Computed values

compound & symmetry & system & theory & refractive index at 589 nm with excitons & lab value \\
\hline
LiSbO$_2$ & P2$_1$/m, no. 11 & - & HSE06+BSE & 2.253 & - \\
CsCl-type caesium bromide & - & -2.4% (110) biaxial strain, out-of-plane dimension fixed & G0W0+BSE & 1.794 & unstrained CsBr (Pm-3m): refractive index = 1.67 (at 3000 nm) \\
Ga2AlB2N5 & R3m & - & HSE06+BSE & 2.312 & - \\
lanthanum yttrium lutetium oxide La$_2$Y$_3$LuO$_9$ & P3m1, no. 156 & +1.6% (10$\bar{1}$0) biaxial strain, out-of-plane dimension fixed & HSE06+BSE & 2.141 & - \\
ordered Mg$_{0.25}$Zn$_{0.75}$Se & P$\bar{4}$3m, no. 215 & - & G0W0+BSE & 2.653 & - \\
silicon mononitride & Pnnm, no. 58 & - & G0W0+BSE & 2.252 & SiN (phase not stated): refractive index = 2.2 (at 1550 nm, LPCVD film, nominal composition) \\
zinc aluminate spinel & - & +4.5% [001]/[110] shear strain & G0W0+BSE & 1.784 & unstrained ZnAl2O4 (Fd-3m): refractive index = 1.805 (at 589 nm) \\
gadolinium scandium oxide & P6$_3$/mmc, no. 194 & - & HSE06+BSE & 2.002 & GdScO3 (Pnma): refractive index = 2.17 (film, ellipsometry at 400 nm) \\
LuBiH$_2$O$_2$S$_2$ & Pm, no. 6 & - & HSE06+BSE & 2.854 & - \\
C$_2$MgN$_2$Se$_2$ & P2$_1$/c, no. 14 & under an applied pressure of 4.5 GPa & HSE06+BSE & 2.350 & - \\
PbClI & P4/nmm, no. 129 & - & HSE06+BSE & 3.024 & - \\
YHfNO$_2$ & I2$_1$2$_1$2$_1$, no. 24 & under an applied pressure of 5 GPa & HSE06+BSE & 2.396 & - \\
barium metastannate & R$\bar{3}$m, no. 166 & - & HSE06+BSE & 1.998 & BaSnO3 (cubic perovskite, Pm-3m): refractive index = 2.35 (single crystal, at 355 nm) \\
thallium aluminum oxide TlAlO$_2$ & Ima2, no. 46 & - & HSE06+BSE & 2.495 & - \\
magnesium cadmium zinc sulfide Mg$_2$CdZnS$_4$ & P3m1, no. 156 & P3m1-ordered, unlike-pair fraction 10% & HSE06+BSE & 2.398 & - \\
MgCu2SiS4 & Pmn21 & +1% biaxial strain in the (001) plane & HSE06+BSE & 2.600 & - \\
MgLa2GeO6 & R-3 & -3% biaxial strain in the (0001) plane & HSE06+BSE & 2.141 & - \\
ordered Ge$_{1.5}$Si$_{1.5}$N$_4$ & R3, no. 146 & [0001] axis strained uniaxially by +3% & G0W0+BSE & 2.197 & - \\
lanthanum yttrium lutetium oxide La$_3$Y$_2$LuO$_9$ & P3m1, no. 156 & (10$\bar{1}$0) plane strained biaxially by -0.75% & HSE06+BSE & 2.155 & - \\
potassium bismuth tin oxide KBiSn$_2$O$_6$ & R3, no. 146 & - & HSE06+BSE & 2.333 & - \\
high-temperature hexagonal barium aluminum oxide & - & (0001) plane strained biaxially by +1.2% & HSE06+BSE & 1.788 & unstrained BaAl2O4 (P63): refractive index = 1.683 (at 589 nm) \\
titanite-type CaGe2O5 & C2/c & +5.4% shear strain between [100] and [010] & HSE06+BSE & 1.949 & - \\
strontium lanthanum tin oxide SrLa$_2$SnO$_6$ & R3, no. 146 & (0001) plane strained biaxially by +2% & G0W0+BSE & 2.048 & - \\
kyanite (Al$_2$SiO$_5$) & - & -3.6% (100) biaxial strain, out-of-plane dimension fixed & HSE06+BSE & 1.744 & unstrained Al2SiO5 (kyanite, P-1): refractive index = 1.72 (at 589 nm, mineral) \\